We ran MACE-MPA-0 (machine-learned potential) on Na2Ti2Sb2O [I4/mmm] (+1.2% biaxial strain in the (110) plane) and found that its volume per atom is 20.8 Å3/atom. In experiments on unstrained Na2Ti2Sb2O (I4/mmm), the volume is 20.40 Å³/atom (diffraction).